First-principles data

| Compound | Symmetry | Case | Functional | Remark | Computed VBM–CBM gap [eV] | measured |
|---|---|---|---|---|---|---|
| ordered Ni₃Cu₂Al₀.₅Ga₀.₅ | C2/m, monoclinic | - | HSE06 | - | 0.0 | - |
| ordered SrSe₀.₈Te₀.₂ (100) | I4/m, tetragonal | 9.9 Å thick | r²SCAN | - | 2.6 | - |
| YNiGe3 | Cmmm | (100) surface, 4.0 Å film | HSE06 | - | 0.0 | bulk YNiGe3 (Cmmm): band gap 0 eV (a metal, no gap) |
| CeRuSiH | P4/nmm | (100) surface, 8.3 Å film | BEEF-vdW | - | 0.0 | bulk CeRuSiH (P4/nmm): band gap 0 eV (a metal, no gap) |
| Pt₅B₂ | C2/c, monoclinic | - | HSE06 | - | 0.0 | - |
| Ta₃TiVC₅ (110) | I4mm, tetragonal | 4.4 Å thick | GGA-PBEsol | - | 0.0 | - |
| Fe₅O₈ (110) | C2/m, monoclinic | 4.8 Å thick | r²SCAN | doubtful: the gap is so narrow that the bands may be crossed or inverted | 0.1 | - |
| NbPt₄Pd₂ | - | (110)-oriented film, around 11 Å in thickness, indices relative to the ordered structure's axes, outermost Pd exchanged for Au | r2SCAN-L | - | 0.0 | - |
| ScHfRhCo | F-43m | (110) surface, 11.2 Å film | GGA-PBEsol | - | 0.0 | - |
| InAlSe2 | P-1 | (010) surface, 10.1 Å film | HSE06 | - | 1.6 | - |
| Sr₆MgAg | - | (100)-oriented film, film thickness ca. 9 Å, Miller indices {110} in the underlying tetragonal lattice, Cd substitution at the outermost Mg positions | HSE06 | - | 0.0 | - |
| V₇Mo₂ | C2/m, monoclinic | - | SCAN+rVV10 | - | 0.0 | - |